First-principles data

Formula  Space group  System  Method  Remark  Result  measured
LiBaB3S6  Cc, no. 9  -  HSE06  -  calculated electronic band gap 3.80 eV  -
pyrite-type CdSe2  Pa-3, no. 205  temperature: 600, bands: hse06, carriers: holes, doping: 19  perturbation theory (r²SCAN)  -  ε_∞ used in AMSET 8.9  -
Dy2Fe14Al3  R-3m, no. 166  -  r2SCAN  -  heat of formation -0.06 eV per atom  -
Sc2C  P-3m1, no. 164  -  Meep, on r²SCAN+D4  -  ER of the wire-grid polarizer (WGP) at 248 nm 24.0 dB; transmittance of the wire-grid polariser at a wavelength of 248 nm 44 %  -
NbMoS4  Pm, no. 6  -  r2SCAN  -  phonon-limited electrical resistivity at 300 K in the lowest-resistivity direction 109.30 μΩ-cm  -
CaAl2Si2-type BaMg2As2  -  -  r²SCAN with independent particles and HSE06's gap, at long wavelengths  -  independent-particle birefringence Δn in the long-wavelength limit 0.064; static refractive index in the independent-particle approximation 2.81  -
Cs2TlMoF6  Fm-3m, no. 225  -  r²SCAN+U  -  calculated smallest valence-to-conduction band separation at the same k-point 4.04 eV  -
pyrochlore Nd2Zr2O7  -  -  r2SCAN  -  bulk modulus 176 GPa  bulk modulus = 145 GPa (powder, high-pressure X-ray diffraction)
Pt4Si  P4/nmm, no. 129  -  r²SCAN+rVV10  -  spectral width of the hyperbolic region 0.00 eV; chroma in the L*a*b* color space 5; lightness L* 80; CIE a* 2; b* component in CIE L*a*b* color space 5; minimum plasma frequency over polarization directions 4.42 eV  -
HfRhZn  Cmcm  -  r²SCAN+rVV10  -  bulk modulus 172 GPa  -
(11-26) HgCd4Se5 surface  R3m, no. 160  -  r²SCAN+rVV10  perhaps lowered by a distortion  surface energy γ 0.59 J m-2  -
Nb3AlC2  P63/mmc, no. 194  -  r2SCAN  -  lowest principal value of ρ_e-ph at 300 K from r2SCAN with any correction for spin-orbit interaction 51.08 μΩ-cm  -
Sr2AsCl  R-3m, no. 166  temperature: 300, mass of: As, mass: 31.0  Boltzmann equation in r²SCAN+rVV10, with As's mass set to 31  -  Tr(κ_ph)/3 at T = 300 K from the phonon Boltzmann equation at the r2SCAN level, with one atomic species assigned a different mass 1.84 W/m-K; largest eigenvalue of κ_lat (r2SCAN, phonon BTE, T = 300 K, one element's mass altered) 2.11 W/m-K; lowest directional κ_L at 300 K (r2SCAN, phonon BTE, mass of one element altered) 1.30 W/m-K; κ_lat anisotropy ratio (max/min) at 300 K from the r2SCAN phonon BTE with mass substitution on a single element 1.62; isotopically pure average lattice thermal conductivity at 300 K (r2SCAN, BTE, one element's mass changed) 1.84 W/m-K; mean phonon Γ/ω at 300 K (r2SCAN BTE, atomic mass of one species altered) 3.25 %  -
Zr3GeSi  Cmmm  (110) surface  r2SCAN  -  WF 3.69 eV  -
Sb2TeI  R-3m  -  HSE06  without spin-orbit coupling  calculated electronic band gap 0.00 eV  -
Cu2CdSiSe3S  Cm, no. 8  -  r²SCAN+rVV10  -  net magnetic moment μ 0.00 μB/atom  -